First-principles data

1. α-quartz GeO2, at p = 1.5 GPa: rigid-ion Morse (force field) minimum optical phonon frequency ω_min at the Γ point (imaginary modes negative) 137.8 cm-1
2. MoTi3NbN5 (I4mm, No. 107): PET-OMat-S (machine-learned potential) (remark: without LO-TO splitting) maximum zone-center phonon frequency (no LO-TO splitting) 620 cm-1
3. ZrW5N6 (P-31m), -0.5% uniaxial strain along [1-100]: PET-OMAD-S (machine-learned potential) cell volume per atom 10.2 Å³/atom
4. wurtzite AlN (P63mc), -2.4% biaxial strain in the (10-10) plane: DFT-PBE average electron effective mass 0.31 m0
5. LiAsSe2 (Cm, No. 8): HSE06@PBE computed VBM–CBM gap 0.79 eV [experimental value: LiAsSe2 (Cc): band gap 1.11 eV (powder)]
6. PbAl2HfO6 (Imm2, No. 44), -3% (010) biaxial strain: MACE-MPA-0 (machine-learned potential) strain energy Es 18.69 meV atom⁻¹, mean biaxial stress (tension positive) -9.219 GPa
7. WMoSe2Te2 (P-6m2): rev-vdW-DF2 E_f -0.37 eV per atom
8. Mn3Ag2Cu5 (P4/mmm, No. 123), lattice parameters set to Mn3Ag2Zn5 values: rSCAN D(E) averaged from about 0.2 eV below to about 0.2 eV above EF 0.431 states/eV per atom, spin polarisation near the Fermi level -32.43 %, max. atomic spin moment ms 3.823 μB
9. CaCuO2 (P4/mmm): MACE-MPA-0 (machine-learned potential) bulk modulus B0 126 GPa [experimental value: bulk modulus 96 GPa]
10. NaMgAs (P4/nmm, No. 129), under uniaxial strain of -1.5% in the [100] direction: PET-OMat-S+D3(BJ) (machine-learned potential) strain energy Es 1.178 meV atom⁻¹, uniaxial stress σ (positive in tension) -1.143 GPa
11. OsMnCoSi (F-43m, No. 216): DFT (r2SCAN) cell volume per atom 12.1 Å³/atom
12. WReS4 (P-6m2, No. 187): rev-vdW-DF2 cell volume per atom 17.8 Å³/atom
13. In4NPAs2 (P1, No. 1), P1-type order, 50% pairs of dissimilar atoms: DFT (r2SCAN) computed VBM–CBM gap 0.00 eV
14. PbSi5Ge6 (Cm, No. 8): DFT (r2SCAN) (remark: doubtful: it includes the strain energy of another functional's geometry) E_f 0.10 eV per atom
15. RuNiGaAl (P4mm, No. 99): DFT-PBE D(E) averaged from about 0.2 eV below to about 0.2 eV above EF 0.345 states/eV per atom, mean Fermi speed 5.315 10⁵ m/s
16. Pb2InNbO6 (Amm2, No. 38): MACE-MPA-0 (machine-learned potential) isotropic shear modulus μ (Hill approximation) 31.23 GPa, E_Hill 83.06 GPa
17. W2GeSi3 (Cm): DFT-PBE lattice constant a 8.612 Å, b-axis lattice constant 3.259 Å, lattice constant c 6.525 Å, D_calc 10.28 g/cm^3, mean nearest-neighbor separation 2.622 Å, lattice parameter β (conventional cell) 112.2 deg
18. PbBr2 (P4_2/mnm, No. 136): LAK directionally averaged hole effective mass (harmonic mean) 1.298 m0
19. NbWMo3 (Fmm2, No. 42), -1% (001) biaxial strain: DFT-PBEsol cell volume per atom 15.6 Å³/atom
20. ordered Sn0.5Ge0.5O2 (Cmmm, No. 65), under uniaxial strain of +4.5% in the [100] direction: rigid-ion Morse (force field) cell volume per atom 10.9 Å³/atom
21. ordered Hf0.75Ti0.25B (Cmmm, No. 65), at p = 3 GPa: DFT (r2SCAN) cell volume per atom 13.2 Å³/atom
22. Y2Sc2Al3N7 (R-3m, No. 166), +2.4% (0001) biaxial strain: DFT-PBE lattice strain Δd/d0 of the (0001) planes -0.937 %
23. GaScAl2O6 (R3, No. 146): DFT-PBEsol average electron effective mass 0.42 m0
24. NaLaSn2O6 (Fm-3m, No. 225), at p = 5 GPa: DFT (r2SCAN) cell volume per atom 12.7 Å³/atom
25. In4SeS3 (P-3m1), +2% biaxial strain in the (0001) plane, other dimensions held: PBE+D3(BJ) computed lowest direct bandgap 0.403 eV
26. 10H-SiC (P3m1, No. 156): DFT-PBEsol minimum optical phonon frequency ω_min at the Γ point (imaginary modes negative) 89.82 cm-1, mean electronic dielectric constant ε∞ 7.173 [experimental value: SiC (3C, F-43m): electronic permittivity 6.52 (index squared extrapolated to zero photon energy, refractive index extrapolation)]
27. Ni4TiSiO8 (F-43m), +1.6% uniaxial strain along [001]: vdW-DF2 net magnetization 0.57 μB per atom
28. TaIr3O8 (Cmmm, No. 65), under uniaxial strain of -1.5% in the [001] direction: DFT-PBE lattice constant a 6.558 Å, b-axis lattice constant 6.668 Å, lattice constant c 6.196 Å, D_calc 10.86 g/cm^3, mean nearest-neighbor separation 1.997 Å, shortest Ir–X distance (X in the first shell) 1.991 Å
29. WTiSi2 (Pmc2_1, No. 26), under uniaxial strain of +1% in the [001] direction: DFT-PBE D(E) averaged from about 0.2 eV below to about 0.2 eV above EF 0.711 states/eV per atom
30. MoPtS4 (P-6m2, No. 187), ε = +1.6% along [11-20], all other strain components zero: GFN1-xTB (tight binding) computed VBM–CBM gap 0.00 eV
31. orthorhombic BaTiO3, +1.2% (001) biaxial strain: DFT-PBE computed lowest direct bandgap 2.898 eV [experimental value: unstrained BaTiO3 (P4mm): smallest direct gap 3.05 eV (298 K, optical absorption)]
32. SnGeSiS6 (Cc, No. 9): DFT (r2SCAN) average electron effective mass 0.63 m0